Calculated properties

According to r²SCAN, LiCdPSe4 [I-4] (remark: without LO-TO splitting) has a highest phonon wavenumber at q = 0 (without LO–TO splitting) of 432 cm-1.
At the r²SCAN level, tetragonal Co3Ga4Ti [#123] (remark: without LO-TO splitting) shows a highest phonon wavenumber at q = 0 (without LO–TO splitting) of 262 cm-1.
At the GGA-PBEsol level, LaIrSi [P4/nmm] (remark: without LO-TO splitting) shows a highest phonon wavenumber at q = 0 (without LO–TO splitting) of 368 cm-1.
At the r²SCAN level, AlBAs2 [R3m] (-3% uniaxial strain along [1-100]) (remark: without LO-TO splitting) shows a highest phonon wavenumber at q = 0 (without LO–TO splitting) of 641 cm-1.
According to HISS, NiAgTe [P4/nmm] (remark: without LO-TO splitting) has a highest phonon wavenumber at q = 0 (without LO–TO splitting) of 191 cm-1.
At the HSE level, tetragonal Ba2O4V [#139] (remark: without LO-TO splitting) shows a highest phonon wavenumber at q = 0 (without LO–TO splitting) of 587 cm-1.
At the r²SCAN level, rhombohedral AuCu2Pd [#160] (remark: without LO-TO splitting) shows a highest phonon wavenumber at q = 0 (without LO–TO splitting) of 247 cm-1.
At the GGA-PBEsol level, rhombohedral H4La2S [#166] (lattice parameters set to Ac2SH4 values) (remark: without LO-TO splitting) shows a highest phonon wavenumber at q = 0 (without LO–TO splitting) of 951 cm-1.
According to rVV10, trigonal F2O6P2Ti [#164] (remark: without LO-TO splitting) has a highest phonon wavenumber at q = 0 (without LO–TO splitting) of 1110 cm-1.
At the rVV10 level, YLu2F3Br6 [C2/m] (-1% uniaxial strain along [001]) (remark: without LO-TO splitting) shows a highest phonon wavenumber at q = 0 (without LO–TO splitting) of 510 cm-1.
In the lab, unstrained MgSiO3 (R-3) shows a highest zone-centre phonon of 802 cm⁻¹ (powder, 293 K, Raman spectroscopy). According to GGA-PBEsol, akimotoite (MgSiO3) [R-3] (+6.75% shear strain between [11-20] and [0001]) (remark: without LO-TO splitting) has a highest phonon wavenumber at q = 0 (without LO–TO splitting) of 810 cm-1.
Measurements on unstrained C (graphite, P63/mmc) find a highest zone-centre phonon of 1588 cm⁻¹ (E1u infrared-active mode, infrared spectroscopy). According to LDA, graphite (C) [P63/mmc] (-1% uniaxial strain along [1-100]) (remark: without LO-TO splitting) has a highest phonon wavenumber at q = 0 (without LO–TO splitting) of 1651 cm-1.